{"compound": "MgSb2", "space_group": "I4122", "method": "SevenNet-0 (machine-learned potential)", "C11 [GPa]": 30.53, "C12 [GPa]": 30.34, "C13 [GPa]": 20.90, "C33 [GPa]": 27.24, "C44 [GPa]": -0.44, "maximum zone-centre phonon frequency ω_max of the modelled cell [cm-1]": 215.1}
{"compound": "cubic TiHf₃CN₃", "space_group": "Pm3̄m, #221", "method": "PBEsol", "N(E) within ~0.2 eV of EF [states/eV per atom]": 0.353, "GH [GPa]": 187.8, "polycrystalline Young's modulus (Hill) [GPa]": 460.5, "C11 [GPa]": 595.6, "C12 [GPa]": 122.6, "C44 [GPa]": 160.8}
{"compound": "TiRh4Al3", "space_group": "I4/mmm", "method": "MACE-MPA-0 (machine-learned potential)", "remark": "without LO-TO splitting", "highest-frequency Γ mode without LO–TO splitting [cm-1]": 347}
{"compound": "Hf4AlP", "space_group": "I422", "method": "r2SCAN+D3(BJ)", "E_form [eV atom⁻¹]": -0.78}
{"compound": "rhombohedral Al₄CdP₄Te", "space_group": "R3m, #160", "system": "+2% uniaxial deformation along [112̄0]", "method": "PBEsol", "remark": "doubtful: the gap is so narrow that the bands may be crossed or inverted", "calculated Eg (direct) [eV]": 0.738}
{"compound": "Rb2SeI4", "space_group": "I4/mmm", "method": "LAK", "hole eff. mass (directional harmonic avg.) [m0]": 3.740}
{"compound": "cubic AlCoMn₂", "space_group": "F4̄3m, #216", "system": "+4.5% [110]/[001] shear strain", "method": "optB86b-vdW", "remark": "doubtful: the run may have ended in a false, metastable or unconverged electronic or spin state", "net magnetization [Bohr magnetons per atom]": 1.69, "experiment": "unstrained AlCoMn2 (F-43m): saturation moment per atom = 0.5 μB (polycrystal, 5 K, SQUID magnetometry)"}
{"compound": "orthorhombic Ga₂ZnRh₆Hf₃", "space_group": "Immm, #71", "method": "HSE12", "remark": "doubtful: the cell and its end members may not have kept one structure", "energy relative to the composition-weighted average of HfRh₂Zn and HfRh₂Ga in their Fm3̄m forms [meV atom⁻¹]": -2.538}
{"compound": "monoclinic CdSbS₂Br", "space_group": "C2/m, #12", "method": "r²SCAN", "ρ [g/cc]": 4.969, "mean distance to the closest neighbouring atom [angstrom]": 2.602, "unit-cell edge length a [angstrom]": 13.07, "lattice parameter b [angstrom]": 3.942, "lattice parameter c [angstrom]": 9.818, "lattice angle β of the conventional cell [degrees]": 91.62, "experiment": "a = 12.938 Å (293.15 K, X-ray diffraction, on the paper's own axes)"}
{"compound": "monoclinic InKCs₂Br₄", "space_group": "P2/m, #10", "system": "at 3 GPa", "method": "HSE06", "calculated bandgap energy [eV]": 3.50}
{"compound": "tetragonal SnPdCa", "space_group": "P4/nmm, #129", "method": "HSE06", "E_form [eV atom⁻¹]": -0.81}
{"compound": "tetragonal Ga₂MgSiN₄", "space_group": "I4̄2m, #121", "method": "PBEsol", "cell volume per atom [Å3/atom]": 11.0}
{"compound": "rhombohedral Mo₂VTiO₆", "space_group": "R3, #146", "method": "HSE06", "remark": "doubtful: it includes the strain energy of another functional's geometry", "E_form [eV atom⁻¹]": -2.31}
{"compound": "monoclinic RuLa₂LiO₆", "space_group": "C2/m, #12", "method": "r²SCAN", "remark": "not the ground state; without LO-TO splitting", "highest-frequency Γ mode without LO–TO splitting [cm-1]": 705}
{"compound": "BaNiSe3", "space_group": "P63/mmc", "method": "r²SCAN", "ρ [g/cc]": 5.838, "mean distance to the closest neighbouring atom [angstrom]": 2.619, "unit-cell edge length a [angstrom]": 6.831, "lattice parameter c [angstrom]": 6.095, "average of the 2 shortest interatomic distances from the Se site [angstrom]": 2.419}
{"compound": "HgZn4Te5", "space_group": "R3m", "system": "+1.5% uniaxial strain along [1-100]", "method": "Stillinger-Weber (force field)", "total energy per atom referenced to zero strain [meV atom⁻¹]": 1.157, "uniaxial stress (+ tensile, − compressive) [GPa]": 0.860}